First-principles data

* aluminum selenide AlSe, sheet, uniaxially strained by +1.5% along a shortest lattice vector: GLLB-SC calculated E_g 2.91 eV
* cesium barium iodide CsBaI3 (space group #221): B3PW91 calculated E_g 4.74 eV
* HfZr2WBr12 (space group R-3m): DFT-HSE06 (remark: doubtful: the step to a band edge, which was taken from another method's bands, may not hold here) calculated E_g 0.00 eV
* B2 LiHg, +1.5% strain applied along the [110] axis: DFT-PBE calculated E_g 0.00 eV
* calcium zinc oxide CaZnO2 (space group #115), biaxially strained by +1.5% in the (001) plane, cell otherwise fixed: DFT-PBEsol calculated E_g 1.12 eV
* Ag4PdCuSn2 (space group Pm), +1.5% biaxial strain in the (001) plane: DFT-PBEsol calculated E_g 0.00 eV
* elpasolite Cs2NaYCl6, under 0.5 GPa pressure: GLLB-SC calculated E_g 8.69 eV
* zinc-blende MgTe: DFT-HSE06 calculated E_g 3.10 eV; vs expt.: band gap = 3.6 eV
* Ge2 Mg1 O6 Te1 (space group #225): DFT-r2SCAN (remark: doubtful) calculated E_g 2.47 eV
* PtSTe, sheet: DFT-r2SCAN calculated E_g 0.00 eV
* Ir-Pt-Co-Al compound IrPtCoAl3 (space group #99): DFT-PBEsol calculated E_g 0.00 eV
* defect chalcopyrite HgGa2Se4 (space group #82), ε_biax = -1% in the (110) plane: HSE06@PBE calculated E_g 1.75 eV; vs expt.: unstrained HgGa2Se4 (defect chalcopyrite, I-4): band gap = 1.95 eV (298 K)